Compound & Symmetry & Case & Functional & Remark & Result & expt. \\
\hline
BaAgP & No. 194 & - & a fit to the RPA's screening (on r2SCAN's bands) & - & inverse range of the screening 1.25 Å⁻¹ & - \\
lutetium orthotantalate (LuTaO$_{4}$) & No. 18 & - & HSE06 hybrid DFT & - & formation energy -3.27 eV/atom & - \\
MgCo$_{4}$F$_{10}$ & No. 5 & - & r2SCAN+U & - & density 4.38 g/cm³; energy above competing phases 27 meV/atom & - \\
AgMnF3 & C2/m & - & r2SCAN+U & - & calculated least direct gap 1.50 eV & - \\
TiCr$_{2}$ & No. 191 & - & r2SCAN meta-GGA & - & volume 15.6 Å³/atom & TiCr2 (P63/mmc): volume = 14.05 Å³/atom (diffraction) \\
Mg$_{2}$Mn$_{3}$Si$_{5}$N$_{10}$ & No. 1 & - & r2SCAN meta-GGA & the magnetic order is undecided & net magnetic moment 0.25 μB/atom & - \\
LuBi$_{3}$O$_{4}$Se$_{2}$ & No. 8 & - & HSE06+D3 & - & calculated least direct gap 2.31 eV; density 9.91 g/cm³ & - \\
FeTeCl$_{7}$ & No. 1 & - & r2SCAN+rVV10 & - & net magnetic moment 0.00 μB/atom & - \\
Co$_{2}$Zn$_{2}$GaAl$_{3}$ & No. 12 & - & DFT (PBE) & - & net magnetic moment 0.00 μB/atom & - \\
LuZnIn & No. 186 & - & r2SCAN meta-GGA & - & density 9.18 g/cm³; energy above competing phases -52 meV/atom; cohesive energy 3.23 eV/atom; states at Fermi level 0.15 per eV per atom & - \\
BaAg$_{2}$S$_{2}$ & No. 164 & - & r2SCAN meta-GGA & - & formation energy -1.05 eV/atom & - \\
HfIr$_{3}$B$_{2}$ & No. 191 & - & DFT (PBE) & - & volume 13.0 Å³/atom & - \\
BaFe2O4 & Ama2 & transition: Néel & r2SCAN+U fit to orders, mean field & - & mean-field Néel temperature by the fit to orders 1312 K & - \\
zinc-blende gallium(III) antimonide & No. 216 & - & derived from the RPA on formation and cohesion (on PBEsol's orbitals) & - & formation energy of a compound per Sb atom by the RPA -0.44 eV & - \\
LaCuS2 & Pa-3 & - & HSE06 hybrid DFT & - & calculated least direct gap 2.86 eV & - \\
NpPtGa & P213 & - & r2SCAN meta-GGA & - & volume 22.8 Å³/atom & - \\